First-principles data

[LDA] ordered Sn0.375Si0.625 in I-42m, No. 121: transverse speed of sound in a polycrystal = 3.271 km/s, elastic Debye temperature = 370.3 K
[PBEsol+SOC] VMo2S5Se in P3m1: net magnetic moment = 0.07 μB per atom
[HSE06] ZnCsSb in R3m, No. 160: theoretical smallest direct gap = 1.146 eV
[vdW-DF-C09] Sc2CrN3 in I4/mmm, on the lattice of Sc2TiN3: density of states within about 0.2 eV of the Fermi level = 0.284 states/eV per atom, spin polarisation near the Fermi level = 67.67 %, largest spin moment on one atom = 2.604 μB
[PBEsol] Rh2O3(II)-type In2O3, -3% biaxial strain in the (010) plane: lowest optical phonon at the zone centre (negative if imaginary) = 94.60 cm⁻¹
[HSE06] MgSr5S6 in C2/m, No. 12, +2.4% uniaxial strain along [010]: theoretical smallest direct gap = 3.958 eV, energy relative to the unstrained cell = 3.528 meV/atom, uniaxial stress, positive in tension = 1.813 GPa
[rev-vdW-DF2] Ir in R-3m, No. 166: lowest optical phonon at the zone centre (negative if imaginary) = 100.0 cm⁻¹
[PET-OMat-S (machine-learned potential)] ZrSiGe2O8 in Immm, No. 71, at 5 GPa: volume = 10.0 Å³ per atom
[v2-sregTM] Au4MnSc in P4/mmm, No. 123: density of states within about 0.4 eV of the Fermi level = 0.360 states/eV per atom, spin polarisation near the Fermi level = 2.87 %, largest spin moment on one atom = 3.962 μB
[Hartree-Fock] Ag3WO3F3 in R3 (remark: doubtful: it relaxed to a cell whose proportions differ from the given one's by over 8%): theoretical band gap = 12.01 eV
[MN12-SX] GeH in P-3m1: theoretical band gap = 0.64 eV
[r²SCAN] GaAl3N2P2 in Cmm2: formation energy = -0.74 eV per atom
[HSE06+D3(BJ)] SnHfSe2Te2 in P-3m1, No. 164: formation energy = -0.71 eV per atom
[PBEsol] AgCu2Sn4 in R-3m: theoretical band gap = 0.00 eV
[PBEsol] Cd2SrRb2S4 in C2/m, No. 12, +2% biaxial strain in the (001) plane, other dimensions held: static dielectric constant = 11.7
[PBEsol] Al3B2P5 in Imm2: formation energy = -0.34 eV per atom
[AM05] Rb2CsAt3 in P-3m1, No. 164: mean electron effective mass = 0.30 electron masses
[HSE06] GaAl2PdSr2 in P-6m2, No. 187: elastic constant C33 = 42.33 GPa, elastic constant C44 = 27.40 GPa, highest zone-centre vibration of the computed cell = 301.0 cm⁻¹, energy of mixing from Sr2PdGa3 and Sr2PdAl3 in the P-6m2 structure = -20.12 meV/atom, Poisson's ratio (Hill average) = 0.291, longitudinal speed of sound in a polycrystal = 4.169 km/s
[r2SCAN+D3(BJ)] Sr2SeH2 in I4/mmm, No. 139: volume = 19.9 Å³ per atom
[MS2] Sn2Pb2S3Se in R-3m, No. 166 (remark: doubtful: it includes the strain energy of another functional's geometry): formation energy = -0.46 eV per atom
[HSE06] AlGa2N2P in Imm2, No. 44, +1.5% biaxial strain in the (100) plane: longest distance from Ga to its first shell of neighbours = 2.026 Å, strain normal to the (100) plane = -0.751 %
[PBEsol] HfO2 in C2/m, No. 12: lowest optical phonon at the zone centre (negative if imaginary) = 121.5 cm⁻¹, mean electronic relative permittivity = 4.026, long-wavelength refractive index (mean over directions) = 2.007 [lab value: HfO2 (phase not stated): electronic permittivity 4 (refractive index squared), refractive index 1.95 (infrared)]
[PBEsol] PtRhIrNb in Pmmm, No. 47 (remark: without LO-TO splitting): highest zone-center phonon frequency = 207 cm⁻¹
[r2SCAN+rVV10] AgLi3Ba4Sb4 in Imm2, No. 44: hole mass (harmonic mean over directions) = 0.239 m_e
[PBEsol] CrRu2 in I4/mmm: density of states within about 0.4 eV of the Fermi level = 1.275 states/eV per atom, shear modulus (Hill average) = 151.3 GPa, Young's modulus (Hill average) = 391.2 GPa, highest zone-centre vibration of the computed cell = 275.6 cm⁻¹, Poisson's ratio (Hill average) = 0.293, longitudinal speed of sound in a polycrystal = 6.846 km/s
[PBEsol] LaSe2 in Immm, No. 71, +1.5% biaxial strain in the (010) plane: energy relative to the unstrained cell = 3.229 meV/atom, mean in-plane stress, positive in tension = 1.192 GPa
[MACE-MPA-0 (machine-learned potential)] AlCuNi2 in Pmmm, No. 47: bulk modulus = 160 GPa
[SevenNet-l3i5 (machine-learned potential)] zinc-blende CdSe in F-43m, -3% uniaxial strain along [110]: volume = 29.6 Å³ per atom [lab value: unstrained CdSe (P63mc): volume 28.05 Å³/atom (diffraction)]
[PET-MAD-S 1.6 (machine-learned potential)] C49 HfGe2: lowest optical phonon at the zone centre (negative if imaginary) = 73.48 cm⁻¹
[PBEsol] CuNiPtZr in Pmmm, No. 47: Poisson's ratio (Hill average) = 0.380, longitudinal speed of sound in a polycrystal = 4.642 km/s, transverse speed of sound in a polycrystal = 2.039 km/s, elastic Debye temperature = 282.2 K
[LDA] MnGe4 in Im-3m: formation energy = 0.16 eV per atom
[LDA] InCd2AgS4 in I-42m, No. 121: elastic constant C13 = 59.30 GPa, elastic constant C33 = 79.41 GPa, elastic constant C44 = 25.34 GPa, Poisson's ratio (Hill average) = 0.378, longitudinal speed of sound in a polycrystal = 4.225 km/s, transverse speed of sound in a polycrystal = 1.869 km/s